orthorhombic CoWP (Pnma), ε_[010] = -0.5%, uniaxial by AM05 -> theoretical Eg 0.00 eV
tetragonal Eu4Ti3O10 (I4/mmm) by PBE+U -> largest on-site spin moment 6.700 μ_B
MgTe (Fm-3m), +0.5% biaxial strain in the (001) plane by WC -> mean atomic volume 26.1 Å³/atom; vs expt.: unstrained MgTe (P63mc): volume = 33.00 Å³/atom (diffraction)
Fe2MnNi9 (Cmmm) by MACE-MPA-0 (machine-learned potential) -> mean atomic volume 11.2 Å³/atom
trigonal Fe2Ni (P-3m1), (0001) in-plane biaxial strain of -1% by PBE -> average Fermi velocity 3.044 10⁵ m/s, largest on-site spin moment 2.481 μ_B, energy relative to the unstrained structure 2.391 meV atom⁻¹, average in-plane normal stress (+ tensile, − compressive) -3.749 GPa
ilmenite zinc metastannate, (0001) in-plane biaxial strain of +1% by PBE -> theoretical minimum vertical band gap 1.088 eV; vs expt.: unstrained ZnSnO3 (R-3): band gap = 3.7 eV (powder, optical absorption)
orthorhombic MgPb (Pmma) by EAM (force field) (remark: doubtful: it relaxed to a cell whose proportions differ from the given one's by over 8%) -> mean atomic volume 25.7 Å³/atom
ordered MoSe0.5Te1.5, atomically thin sheet, uniaxially strained by -1% along a shortest lattice vector by HSE06 (remark: doubtful) -> VBM depth below vacuum 5.46 eV
α-MgCl2 (R-3m), -1.2% biaxial strain in the (0001) plane by MACE-MPA-0+D3(BJ) (machine-learned potential) -> mean atomic volume 21.5 Å³/atom; vs expt.: unstrained MgCl2 (R-3m): volume = 21.88 Å³/atom (diffraction)
hexagonal SbVSe4 (P-6m2) by optB88-vdW (remark: doubtful: it includes the strain energy of another functional's geometry) -> heat of formation -0.24 eV atom⁻¹
orthorhombic CaFeOS (Pmmm) by PBE -> D_calc 3.542 g/cm3, mean nearest-neighbour distance 2.223 Å, a-axis length 3.783 Å, lattice parameter b 3.884 Å, length of lattice vector c 4.594 Å, mean distance between the iron site and the 4 closest atoms 2.119 Å
BaGeF6 (R-3m), +2.4% biaxial strain in the (0001) plane by MACE-MPA-0 (machine-learned potential) -> mean atomic volume 15.2 Å³/atom; vs expt.: unstrained BaGeF6 (R-3m): volume = 13.63 Å³/atom (diffraction)
tetragonal Ba2TiRuO6 (P4/mmm), +1.5% equibiaxial strain in (100), other strain components zero by PBE (remark: doubtful) -> largest on-site spin moment 0.491 μ_B
tetragonal Ba2TiSnO6 (P4mm), ε_[110] = -1.5%, uniaxial by rigid-ion Morse (force field) (remark: doubtful) -> energy relative to the unstrained structure 1.680 meV atom⁻¹, axial stress under uniaxial loading (tensile positive) -2.710 GPa
trigonal RhCo (P3m1) by PBEsol -> a-axis length 2.604 Å, length of lattice vector c 8.274 Å, D_calc 11.07 g/cm3, mean nearest-neighbour distance 2.486 Å
B1 tantalum carbide, (001) in-plane biaxial strain of -1% by PET-OMat-S (machine-learned potential) (remark: without LO-TO splitting) -> maximum zone-center phonon frequency (no LO-TO splitting) 552 cm-1